compound; symmetry; system; experimental value; theory; remark; result
antifluorite dirubidium sulfide; -; +0.75% uniaxial strain along [001]; -; rSCAN; doubtful; harmonic mean of the directional hole effective masses 2.755 m_0
wurtzite zinc monosulfide; P63mc, hexagonal; -1% uniaxial strain along [0001]; unstrained ZnS (P63mc): hole mass 0.49 m_e (in the basal plane, top); DFT-PBEsol; -; "harmonic mean of the directional hole effective masses 0.402 m_0; strain energy 0.842 meV/atom; uniaxial stress σ (positive in tension) -1.244 GPa"
NaCl-type calcium monoselenide; -; -; -; DFT-PBE; -; harmonic mean of the directional hole effective masses 0.388 m_0
SnCs2Br2Cl4; I4/mmm, tetragonal; -; -; optB88-vdW; doubtful; harmonic mean of the directional hole effective masses 1.322 m_0
zinc-blende CdTe; F-43m; -1.5% uniaxial strain along [001]; unstrained CdTe (F-43m): hole mass 0.72 m_e; PBEsol+D3(BJ); -; harmonic mean of the directional hole effective masses 0.137 m_0
ordered CdS0.5Se0.5; P-4m2, tetragonal; +1% uniaxial strain along [001]; -; DFT-PBEsol; -; "harmonic mean of the directional hole effective masses 0.195 m_0; strain energy 0.188 meV/atom; uniaxial stress σ (positive in tension) 0.277 GPa"
zincblende beryllium telluride; -; -0.5% uniaxial strain along [111]; -; PBE+D3(BJ); -; harmonic mean of the directional hole effective masses 0.268 m_0
HgNa2Se2; I4/mmm, tetragonal; -; -; DFT-PBEsol; doubtful; harmonic mean of the directional hole effective masses 0.935 m_0
AlB2N2P; I-4m2, tetragonal; -2.4% biaxial strain in the (001) plane; -; DFT (r2SCAN); -; harmonic mean of the directional hole effective masses 0.349 m_0
BN; F-43m; -; -; DFT (r2SCAN); -; harmonic mean of the directional hole effective masses 0.503 m_0
Li2MgO2; P-3m1, trigonal; -; -; DFT (LDA); -; harmonic mean of the directional hole effective masses 1.228 m_0
CdPb3Se4; R-3m, rhombohedral; -; -; DFT-PBE; -; harmonic mean of the directional hole effective masses 0.229 m_0
cubic barium metastannate; -; at 5 GPa; -; DFT-PBEsol; doubtful; harmonic mean of the directional hole effective masses 0.943 m_0
2H-stannic sulfide; P-3m1, trigonal; -2% biaxial strain in the (0001) plane; -; DFT (LDA); -; harmonic mean of the directional hole effective masses 0.527 m_0
GaBP2; P3m1, trigonal; -; -; r2SCAN+rVV10; -; harmonic mean of the directional hole effective masses 0.319 m_0
AlGa2As3; I-4m2, tetragonal; -; -; DFT-PBEsol; -; harmonic mean of the directional hole effective masses 0.126 m_0